First-principles data

Crystal, Symmetry, System, Theory, Remark, Result, measured
Fe4Si3Ge, Im-3m, -, DFT-r2SCAN, -, formation energy -0.10 eV/atom, -
ZnO2, Pa-3, -, WC, -, formation energy -0.92 eV/atom, formation enthalpy -300 kJ/mol
GeP (germanium monophosphide), "R-3m, No. 166", "2D sheet, layer count 3", HISS, -, theoretical bandgap 1.05 eV, bulk GeP (C2/m): band gap 0.9 eV
KMnF3 (potassium manganese trifluoride), "P21/m, No. 11", "(100)-oriented surface, 8.8 Å thin film", LDA+U, not the ground state, CBM depth below vacuum 2.42 eV, -
CdHg2Te3, Pmm2, "neutral Hg interstitial, 24-atom cell, from the pure elements", MACE-MPA-0 (machine-learned potential), doubtful, formation energy E_f 1.22 eV, -
Ti2HfMoC4, C2/m, -, DFT-r2SCAN, -, DOS within ~0.2 eV of EF 0.317 states/eV per atom, -
Na6OTe2, P-3m1, "neutral Te interstitial, 27-atom cell, from the pure elements", PET-OMat-S (machine-learned potential), -, formation energy E_f 0.98 eV, -
Sn2VTi2S10, "C2/m, No. 12", "2D sheet, layer count 2", HSE06+D3(BJ), -, net spin moment 0.07 μB/atom, -